DFT results

Task: estimate the DFT (r2SCAN) result for Ge2Si (Imma).
Answer: incompressibility 80 GPa

Task: estimate the DFT (r2SCAN) result for LaReBeB3 (Cmmm, No. 65).
Answer: shear modulus μ 151 GPa and Young's modulus E 353 GPa

Task: estimate the r2SCAN+rVV10 result for Zr3Ti2ZnSb3 (P63/mcm, No. 193).
Answer: density 7.55 g cm⁻³, energy relative to the most stable decomposition products 7 meV per atom, atomisation energy per atom 4.94 eV/atom and total density of states (TDOS) at E_F 0.39 per eV per atom

Q: What does r2SCAN+rVV10 give for AcIrSe3 (Pnma)?
A: The cell volume per atom is 23.3 Å³ per atom.

Q: What does DFT (r2SCAN) give for LiZnAsO4 (Pnma, No. 62)?
A: The total magnetic moment per atom is 0.00 μB/atom.

Q: What does rev-vdW-DF2 give for Cs2La2S3 (P-3m1)?
A: The total magnetic moment per atom is 0.00 μB/atom.

Task: estimate the DFT (r2SCAN) result for tetragonal Ba2YCu3O6 (P4/mmm).
Answer: maximum local magnetic moment 0.50 μB, magnetization 0.00 T and FM stabilisation energy against the most favourable competing order -62 meV per magnetic atom
Measurements on it find an ordered moment of 0.66 μB (for Cu, on the magnetic Cu site, the largest, by neutron diffraction).

Task: estimate the DFT (PBEsol) result for Y4Sb3O (P4/nmm, No. 129).
Answer: incompressibility 77 GPa

Q: What does DFT (r2SCAN) give for Sr3Pr4O9 (C2/m, No. 12)?
A: The formation enthalpy is -3.30 eV/atom.

Task: estimate the r2SCAN+rVV10 result for Al2SnTe (I-42d, No. 122).
Answer: density 4.15 g cm⁻³, energy relative to the most stable decomposition products 82 meV per atom and atomisation energy per atom 3.50 eV/atom

Task: estimate the DFT (r2SCAN) result for Ni2Th7O12 (I4/mmm, No. 139).
Answer: formation enthalpy -3.57 eV/atom

Task: estimate the HSEsol result for Mg13AlTe7Se7 (R3, No. 146).
Answer: formation enthalpy -1.11 eV/atom

Task: estimate the DFT (r2SCAN) result for AgNb3O8 (C2/c).
Answer: density 5.67 g cm⁻³, energy relative to the most stable decomposition products 0 meV per atom and atomisation energy per atom 6.30 eV/atom

Task: estimate the DFT (r2SCAN) result for a (221)-oriented Ni5Pt3 surface (Cmmm, No. 65).
Answer: surface energy 1.78 J/m²

Task: estimate the r2SCAN+U result for LiLa2FeO6 (I-42m, No. 121).
Answer: cell volume per atom 14.4 Å³ per atom

Task: estimate the DFT (r2SCAN) result for Sm2LuAu3Sb4 (I-42d, No. 122) (remark: 4f levels left out).
Answer: calculated E_gap 0.72 eV

Task: estimate the DFT (r2SCAN) result for Ti5Ta2Si2N10 (R-3m) (remark: the magnetic order is undecided).
Answer: total magnetic moment per atom 0.00 μB/atom

Task: estimate the r2SCAN+rVV10 result for CsPt3IrTe2S6 (P-3m1, No. 164).
Answer: cell volume per atom 27.6 Å³ per atom

Q: What does DFT (r2SCAN) give for Pd2Cu10AgAu11 (P4/mmm, No. 123)?
A: The density is 14.60 g cm⁻³, the energy relative to the most stable decomposition products is 20 meV per atom, the atomisation energy per atom is 3.72 eV/atom and the total density of states (TDOS) at E_F is 0.28 per eV per atom.

Task: estimate the DFT (r2SCAN) result for HfW2B3 (Pnma, No. 62).
Answer: incompressibility 303 GPa

Task: estimate the DFT (r2SCAN) result for a (100)-oriented Mn5Ga2B2 surface (Cmce, No. 64) (remark: on (100), next to Ga and Mn).
Answer: DFT-r2SCAN reaction barrier for N2 dissociation starting from the free molecule and clean surface 1.16 eV, r2SCAN dissociative adsorption energy of N2 (adjacent fragments) -1.07 eV and transition-state (TS) energy for N2 splitting at the r2SCAN level 1.160 eV

Q: What does DFT (r2SCAN) give for MnNi2Ga4 (R-3m, No. 166)?
A: The maximum local magnetic moment is 3.46 μB, the magnetization is 0.00 T, the unsigned degree of spin polarisation at E_F is 0.00 % and the FM stabilisation energy against the most favourable competing order is -40 meV per magnetic atom.

Task: estimate the DFT (r2SCAN) result for SrCdSn (P-62m, No. 189).
Answer: total magnetic moment per atom 0.00 μB/atom

Task: estimate the DFT (r2SCAN) result for ReAu3AlSi (P4/nmm, No. 129).
Answer: shear modulus μ 67 GPa and Young's modulus E 180 GPa

Task: estimate the r2SCAN+rVV10 result for AgAlSiSe4 (I-4, No. 82).
Answer: formation enthalpy -0.62 eV/atom

Q: What does hybrid DFT (HSE06) give for Ti4ReN5 (I4/m, No. 87)?
A: The calculated E_gap is 0.00 eV.

Q: What does DFT (r2SCAN) give for Pt2NiAl (I4/mmm, No. 139) (remark: the magnetic order is undecided)?
A: The total magnetic moment per atom is 0.24 μB/atom.

Q: What does r2SCAN+rVV10 give for YAl3C3 (P63/mmc, No. 194)?
A: The incompressibility is 169 GPa.

Task: estimate the G0W0 with spin-orbit coupling result for CaLu2Te4 (R-3m, No. 166).
Answer: calculated E_gap 1.98 eV

Task: estimate the DFT (r2SCAN) result for Y2RuIr (P4/mmm).
Answer: shear modulus μ 54 GPa and Young's modulus E 142 GPa

Q: What does hybrid DFT (HSE06) give for NaCa2YO4 (I-42m, No. 121)?
A: The calculated minimum direct energy gap is 5.46 eV.

Task: estimate the DFT (r2SCAN) result for NbCoP (Pnma, No. 62).
Answer: cell volume per atom 12.7 Å³ per atom